{"formula": "Mo1 Se2", "case": "2D sheet, uniaxially strained by +1% along a shortest lattice vector", "xc": "SCAN", "calculated lowest direct bandgap [eV]": 1.536}
{"formula": "Na3 P1 S4", "sg": "P-421c", "case": "under 1.5 GPa", "xc": "TASK", "calculated lowest direct bandgap [eV]": 3.180, "observed": "Na3 P1 S4 (P-421c) at ambient pressure: band gap = 4.05 eV (powder, UV-vis diffuse reflectance)"}